DFT results

calcite-type indium orthoborate (space group R-3c, No. 167); r²SCANh, of the electrons alone, at long wavelengths; birefringence 0.099; refractive index 1.818; vs observed: refractive index 1.7717 (at 643.8 nm, along c, minimum-deviation prism)
Lu2ZrO5 (space group C2/m, No. 12), temperature: 300; Boltzmann equation in the hybrid HSE06; mean lattice thermal conductivity at 300 K by the Boltzmann equation in HSE06 3.63 W/(m K); lattice thermal conductivity in HSE06 at 300 K in the worst direction 3.04 W/(m K); ratio of the best direction's lattice thermal conductivity to the worst's at 300 K by the Boltzmann equation in HSE06 1.36; mean width of the phonons, as a share of their frequency, at 300 K by the Boltzmann equation in HSE06 2.80 %; share of the lattice thermal conductivity that is tunnelling between modes at 300 K by the Boltzmann equation in HSE06 14.00 %
Nd2Mo4O15 (space group P-1); Boltzmann equation in r²SCAN; share of the lattice thermal conductivity that is tunnelling between modes at 300 K by the Boltzmann equation in r2SCAN 59.68 %; ratio of the best direction's lattice thermal conductivity to the worst's at 300 K by the Boltzmann equation in r2SCAN 1.32; lattice thermal conductivity in its worst direction at 300 K by the Boltzmann equation in r2SCAN 0.70 W/(m K); mean width of the phonons, as a share of their frequency, at 300 K by the Boltzmann equation in r2SCAN 6.59 %; mean lattice thermal conductivity in r2SCAN at 300 K 0.818 W/(m K)
Sr3MgPd (space group Cm, No. 8); r2SCAN; shear modulus 7 GPa; Young's modulus 19 GPa
SmCuSb2 (space group P4/nmm, No. 129); PBEsol; energy of formation -0.70 eV/atom
ScAsTe (space group Pnma, No. 62); r2SCAN; density 6.09 g/cm³; energy above competing phases 53 meV/atom; cohesive energy 4.16 eV/atom
La2W2O9 (space group P-1, No. 2), (001)-oriented surface; r2SCAN; surface energy 0.62 J/m2
Cd4Te2SeS (space group I-42m, No. 121); r²SCAN+rVV10; calculated band gap 0.93 eV
Ag2GaBSe4 (space group I-4, No. 82); strained cells' stresses (r²SCAN); longitudinal modulus, as AMSET was given it 86 GPa
Na2ZnPtO4 (space group P2/c, No. 13); r2SCAN; shear modulus 65 GPa; Young's modulus 165 GPa
Li4VO4F (space group P21, No. 4), carriers: both; HSE06 (remark: or more); electron mass in HSE06, in the heaviest direction 50 mₑ
Ta4FeGa (space group P3m1, No. 156); r2SCAN; width of the hyperbolic range of photon energy 0.00 eV; chroma C* 2; lightness L* 80; redness a* 0.00; yellowness b* 2; least plasma energy over polarisations 2.40 eV